| Compound | Space group | Case | lab value | Theory | Remark | Result |
|---|---|---|---|---|---|---|
| S | P3121, trigonal | - | S (Fddd): volume = 25.52 Å³/atom (diffraction) | MACE-MPA-0+D3(BJ) (machine-learned potential) | doubtful: it relaxed to a cell whose proportions differ from the given one's by over 8% | mean atomic volume 27.0 A^3/atom |
| zinc-blende SiGe | F-43m | P substituting for Ge, 1 in 16 | - | DFT (PBEsol) | - | substitution energy 0.35 eV |
| L12 LaSn3 | - | - | a = 4.774 Å (quoted from Gambino et al.) | DFT (PBEsol) | - | lattice parameter a 4.737 Å |
| NbP | I41md, tetragonal | (110) slab, 7.0 Å film | - | DFT (PBEsol) | - | surface energy per unit area 2.52 J/m2 |